First-principles data

| formula | space group | experimental value | theory | remark | result |
|---|---|---|---|---|---|
| tetragonal La₂Lu₄Pd₂Ag₃ | I4/mmm, No. 139 | - | DFT (r2SCAN) | the magnetic order is undecided | magnetic moment per atom 0.00 Bohr magnetons per atom |
| monoclinic NbO₂(ClO₂) | Cc, No. 9 | - | r2SCAN+rVV10 | - | V/N 14.2 Å3/atom |
| monoclinic Y₂Br₂Cl | C2/m, No. 12 | - | derived from a calculation of effective masses (r2SCAN on HSE06+D3's structure, without spin-orbit coupling) | - | limited electron density-of-states effective mass (r2SCAN) 1.95 m₀ |
| monoclinic AcBO₃ | P2₁/m, No. 11 | - | DFT (r2SCAN) | - | density ρ 6.78 g/cc; decomposition energy (negative if stable) 16 meV per atom; cohesive energy per atom 7.00 eV atom⁻¹ |
| orthorhombic Cu₃Se₂S | Cmcm, No. 63 | - | r2SCAN+rVV10 | - | width of the transparency window above the lowest plasmon 0.00 eV; width of the hyperbolic energy window 0.39 eV; C*ab 10; CIELAB lightness 62; a* value -9; color coordinate b* 6 |
| orthorhombic CsRbC₂ | Pnma, No. 62 | - | DFT (r2SCAN) | - | density ρ 3.45 g/cc; decomposition energy (negative if stable) 219 meV per atom; cohesive energy per atom 3.99 eV atom⁻¹ |
| tetragonal Rh₄AgIn₂₄Sn₄ | P4/m, No. 83 | - | DFT (r2SCAN) | - | formation energy -0.19 eV atom⁻¹ |
| monoclinic BiGaO₃ | Pc, No. 7 | - | DFT (r2SCAN) | - | static k value 32.9 |
| tetragonal LuThRh₈B₈ | P-4m2, No. 115 | - | DFT (PBEsol) | - | average linear CTE at 300 K from full quasi-harmonic PBEsol calculations 7.7 ×10⁻⁶ K⁻¹; PBEsol percentage of the other modes' thermal expansion cancelled at 300 K by phonons that stiffen on expansion 0.0 % |
| monoclinic NaLi₃(BF₄)₄ | P2/m, No. 10 | - | DFT (r2SCAN) | - | formation energy -3.17 eV atom⁻¹ |
| AgFeS2 | I-42d | - | DFT (r2SCAN) | - | me* 1.44 m₀ |
| trigonal MnZn₂As₂ | P-3m1, No. 164 | - | r2SCAN+rVV10 | - | magnetic moment per atom 0.00 Bohr magnetons per atom |
| tetragonal KBrF₄ | I4/mcm, No. 140 | volume 17.61 Å³/atom (diffraction) | hybrid DFT (HSE06) | - | V/N 18.3 Å3/atom |
| rock salt TlBr | Fm-3m, No. 225 | TlBr (CsCl type, Pm-3m): static permittivity 30 (at 0.5-1 MHz) | r2SCAN+rVV10 | - | static k value 15.3 |
| hexagonal Zr₆CuTe₂ | P-62m, No. 189 | - | DFT (PBEsol) | - | electrical resistivity at 300 K 58.6 micro-ohm cm |
| trigonal BiGaTeO₆ | P-31c, No. 163 | BiGaTeO6 (P312): band gap 3.49 eV (298 K, UV-vis diffuse reflectance) | hybrid DFT (HSE06) | - | computed VBM–CBM gap 3.63 eV |